Simulation summary

Crystal & Space group & Case & Method & Volume [Å³/atom] & experiment \\
\hline
rhombohedral Cd5SSe3Te & R3m & at 2 GPa & hybrid DFT (HSE06) & 28.4 & - \\
triclinic LaY3Ag4Te8 (lanthanum yttrium silver telluride) & P1 & - & MACE-MPA-0+D3(BJ) (machine-learned potential) & 29.1 & - \\
2H-tungsten diselenide & - & -1% uniaxial strain along [11-20] & GFN1-xTB (tight binding) & 18.7 & unstrained WSe2 (P63/mmc): volume 20.15 Å³/atom (diffraction) \\
Cu4Ge2SeSTe4 & Cm & - & HSE12s+SOC & 24.8 & - \\
tetragonal silver indium telluride & I-42d & - & PBEsol+D3 & 31.7 & volume 33.02 Å³/atom (diffraction) \\
W2AlNi & Pmm2 & - & optB86b-vdW & 14.3 & - \\
BaTiF6 & R-3m & - & DFT (r2SCAN) & 14.3 & - \\
orthorhombic SrYPtGa intermetallic & Amm2 & - & DFT (PBEsol) & 25.2 & - \\